Formula; Symmetry; Functional; Volume per atom [Å³/atom]; experimental value
Cu3DyMn4O12; Im-3, cubic; r2SCAN meta-GGA; 9.4; -
Mg2Ni3O8; C2/m, monoclinic; r2SCAN+U; 9.6; -
K2Nb3Br9; C2/m; r2SCAN+rVV10; 28.9; -
N4TiY4; R-3m, rhombohedral; r2SCAN meta-GGA; 15.3; -
gamma′-Fe3NNi; -; r2SCAN meta-GGA; 10.7; -
C2PbTi3; P63/mmc, hexagonal; r2SCAN meta-GGA; 13.7; -
γ-magnesium silver antimonide; -; r2SCANh; 22.9; MgAgSb (I-4c2): volume = 22.27 Å³/atom (diffraction)
As8RuS7Si8; P1, triclinic; r2SCAN+rVV10; 21.7; -
As2CdSr2; Cmc21, orthorhombic; optB86b-vdW; 28.4; volume = 28.52 Å³/atom (150 K, diffraction)
silver(I) chromate; Pnma, orthorhombic; r2SCAN meta-GGA; 13.7; volume = 13.99 Å³/atom (diffraction)
HgNa2Se4Si; I-42m, tetragonal; r2SCAN+rVV10; 23.6; -
TaMn3; P3m1; DFT (PBEsol); 12.3; -
Hf3In3Ir2; P-62m, hexagonal; r2SCAN meta-GGA; 19.7; -
Cu3GeS4; I-42m; r2SCAN+rVV10; 17.7; Cu3GeS4 (C2/c): volume = 28.57 Å³/atom (296 K, diffraction)
La4Pt3Si; Pmm2, orthorhombic; r2SCAN+rVV10; 25.3; -
ordered MgSn0.5Ge0.5N2; Pmn21, orthorhombic; r2SCAN+rVV10; 12.7; -
BaClNO3; Pnma, orthorhombic; r2SCAN+rVV10; 16.0; volume = 16.41 Å³/atom (302 K, diffraction)
C48Mg31Ru; Cm, monoclinic; r2SCAN meta-GGA; 10.8; -
Zn3(AsO4)2; P21/c; r2SCAN+rVV10; 13.0; volume = 13.25 Å³/atom (diffraction)
BaGeO6Te; P312, trigonal; r2SCAN meta-GGA; 14.7; -
NbSi; Pnma, orthorhombic; r2SCAN meta-GGA; 15.4; -
Al3Fe8; R-3m, rhombohedral; r2SCAN meta-GGA; 12.1; -
lithium zinc germanate; Pc, monoclinic; r2SCAN meta-GGA; 10.8; -
Ni4P2Y; P42/mnm, tetragonal; r2SCAN meta-GGA; 12.7; -
Y8As4S3; C2/m; DFT (PBEsol); 23.4; -
CeGaNi2; Pnma, orthorhombic; r2SCAN+rVV10; 16.1; -
Au3Sn4; R-3m, rhombohedral; r2SCAN+rVV10; 23.6; -
CaSb2Te4; R-3m, rhombohedral; HSE06 hybrid DFT; 35.3; -
Ba2CeMnO5; Imma, orthorhombic; r2SCAN+U; 17.3; -
HoGa3; P63/mmc; r2SCAN+rVV10; 18.4; HoGa3 (Pm-3m): volume = 18.87 Å³/atom (diffraction)
As2GeSe4; R-3m, rhombohedral; optB86b-vdW; 22.8; -
Bi2Pb4Te7; R-3m, rhombohedral; r2SCAN+rVV10; 34.5; -